{"formula": "AsGaSe2Te", "sg": "R3m", "xc": "DFT (LDA)", "volume [Å³/atom]": 23.3}
{"formula": "WNbAl10", "sg": "P312", "case": "-1% uniaxial strain along [0001]", "xc": "PET-OMat-S (machine-learned potential)", "volume [Å³/atom]": 15.7}
{"formula": "CsPbBr3", "sg": "I4/mcm", "measured": "CsPbBr3 (Pnma): volume = 39.83 Å³/atom (diffraction)", "xc": "DFT (PBE)", "volume [Å³/atom]": 42.0}
{"formula": "ZrTiTa2Ir4Si4", "sg": "Pm", "case": "-3% biaxial strain in the (001) plane", "xc": "DFT (PBE)", "volume [Å³/atom]": 14.7}
{"formula": "CSi2", "sg": "P3m1", "xc": "MACE-MPA-0 (machine-learned potential)", "volume [Å³/atom]": 12.7}
{"formula": "cubic perovskite BaMoO3", "sg": "Pm-3m", "xc": "DFT (PBE)", "volume [Å³/atom]": 13.4}
{"formula": "Th3Si2", "sg": "P4/mbm", "measured": "volume = 25.50 Å³/atom (diffraction)", "xc": "DFT (r2SCAN)", "volume [Å³/atom]": 25.7}
{"formula": "YNbN2S", "sg": "P-6m2", "case": "-0.5% uniaxial strain along [0001]", "xc": "DFT (PBE)", "volume [Å³/atom]": 15.0}
{"formula": "In2Ga2N3As", "sg": "Cm", "xc": "PET-OMAD-S (machine-learned potential)", "volume [Å³/atom]": 15.9}
{"formula": "Ta2MoN3", "sg": "P-6", "xc": "vdW-DF2", "volume [Å³/atom]": 12.2}
{"formula": "alpha-Cr", "case": "at p = 3 GPa", "measured": "Cr (Im-3m) at ambient pressure: volume = 11.99 Å³/atom (diffraction)", "xc": "ADP (force field)", "volume [Å³/atom]": 11.8}
{"formula": "Gd3Cu3Sb4", "sg": "I-43d", "xc": "PBE+U", "volume [Å³/atom]": 22.6}